We ran r²SCAN on Sn incorporated on the Ti sublattice in B11 AgTi in P4/nmm (substitution level 1/16) and found that its cell length a is 2.901 Å, its c lattice constant is 8.198 Å, its avg. dopant–NN distance (12 neighbors) is 2.903 Å and its volume change per atom is 0.637 %. When Ta$_{6}$VHf$_{2}$C$_{6}$ in Immm is calculated with GGA-PBEsol, the magnetization M is 0.03 μB per atom. We ran HSE on PdCu$_{15}$Sr$_{16}$ in P-6m2 and found that its DOS within ~0.4 eV of E$_{F}$ is 0.466 states/eV per atom. When the (0001) surface of RhPt3Sb8 in R-3 (7.4 Å film) is calculated with r²SCAN, the calculated energy band gap is 0.00 eV. When Zr incorporated on the Ti sublattice (8-fold site) in Ru$_{3}$WTi$_{4}$ in P4/mmm (substitution level 1/16) is calculated with r²SCAN, the DOS within ~0.4 eV of E$_{F}$ is 0.525 states/eV per atom. We ran BEEF-vdW on Ta incorporated on the Sc sublattice (next to 4 Ag, 3 Ga and 1 Zn) in GaZnAg$_{2}$Sc$_{4}$ in R-3m (substitution level 1/16) and found that its DOS within ~0.4 eV of E$_{F}$ is 0.955 states/eV per atom. We ran PET-OMat-S (machine-learned potential) on a (110)-oriented surface of MnCrNb$_{2}$ in Fm-3m (10.8 Å thick film) and found that its surface energy γ is 2.42 J m⁻². We ran r²SCAN on CuCaSb in P6$_{3}$/mmc and found that its cell length a is 4.432 Å and its c lattice constant is 8.239 Å. When it is measured, a = 4.44, c = 8.14 Å (single crystal, single-crystal X-ray photographs). When a (101)-oriented surface of Al$_{4}$CuRu in P4/mmm (10.0 Å thick film) is calculated with r²SCAN (remark: doubtful: it includes the strain energy of another functional's geometry), the surface energy γ is 1.31 J m⁻². When a (110)-oriented surface of FeTa$_{5}$ in P4/mmm (9.0 Å thick film) is calculated with r²SCAN+rVV10, the magnetization M is 0.11 μB per atom. We ran N12 on a neutral Sc vacancy in Sc3PtZn3Si2 in P31m (27-atom cell, from the pure elements) and found that its E$_{form}$ is 4.43 eV. When a (110)-oriented surface of CuPd$_{2}$Ta in P4/mmm (4.0 Å thick film) is calculated with HSE, the DOS within ~0.2 eV of E$_{F}$ is 0.527 states/eV per atom. We ran v2-sregTM on a neutral Ru-on-Hf antisite defect (8-fold site) in FeRu$_{4}$Hf$_{3}$ in P4/mmm (simulation box of 32 atoms) and found that its DOS within ~0.4 eV of E$_{F}$ is 0.523 states/eV per atom, its near-E$_{F}$ spin polarization is 3.46 %, its total spin moment m$_{s}$ of the cell is 17.81 μB and its largest atomic spin magnetic moment is 3.275 μB. When CrMoNb$_{2}$N$_{4}$ in C2/m is calculated with BEEF-vdW, the DOS within ~0.4 eV of E$_{F}$ is 0.274 states/eV per atom and the largest atomic spin magnetic moment is 2.348 μB. We ran LDA on a 2D sheet of HfTeSe$_{4}$ in C2/m (2 layers thick) and found that its electron affinity χ is 4.94 eV. We ran rev-vdW-DF2 on Sb2SnTeSe4 in P1 and found that its calculated energy band gap is 0.67 eV. When Ba substituting for Ca in CaMgNi2In4 in Amm2 (1 in 4) is calculated with vdW-DF-cx, the DOS within ~0.4 eV of E$_{F}$ is 0.431 states/eV per atom. We ran LDA on Ag incorporated on the Rh sublattice in Al$_{2}$Rh$_{4}$FeMn in P4/mmm (substitution level 1/16) and found that its DOS within ~0.4 eV of E$_{F}$ is 0.656 states/eV per atom, its near-E$_{F}$ spin polarization is -28.38 %, its total spin moment m$_{s}$ of the cell is 33.7 μB and its largest atomic spin magnetic moment is 3.505 μB. We ran GGA-PBEsol on YScInAl in F-43m and found that its DOS within ~0.4 eV of E$_{F}$ is 0.557 states/eV per atom. When NiRu$_{2}$Ba$_{3}$O$_{9}$ in P-3m1 is calculated with HSE (remark: not the ground state), the calculated width of the largest electronic gap close to E$_{F}$ is 1.806 eV, the calculated gap between the highest occupied and lowest unoccupied levels is 1.806 eV and the largest atomic spin magnetic moment is 1.783 μB. When Ga$_{4}$InP$_{3}$NSb in Cm is calculated with PET-OMat-S (machine-learned potential), the shear modulus (VRH average) is 41.28 GPa, the polycrystalline Young's modulus (Hill) is 103.9 GPa, the maximum zone-centre phonon frequency ω$_{max}$ of the modelled cell is 513.7 1/cm, the mixing enthalpy with respect to Cm InGa$_{4}$P$_{4}$Sb and Cm InGa$_{4}$N$_{4}$Sb is 25.60 meV/atom, the Voigt-Reuss-Hill Poisson ratio ν$_{VRH}$ is 0.259 and the H$_{V}$ (empirical estimate) is 6.234 GPa. We ran HSE on a (100)-oriented surface of Ni$_{3}$Rh in Pmmn (8.2 Å thick film) (remark: doubtful: the run may have ended in a false, metastable or unconverged electronic or spin state) and found that its magnetization M is 1.01 μB per atom. We ran LDA (VWN) on In incorporated on the Sn sublattice in SnPd$_{5}$P in P4/mmm (substitution level 1/4) and found that its DOS within ~0.4 eV of E$_{F}$ is 0.364 states/eV per atom. We ran r²SCAN+SOC on a (11-20)-oriented surface of Sc$_{2}$SbS in R3m (7.4 Å thick film) and found that its workfunction is 3.88 eV.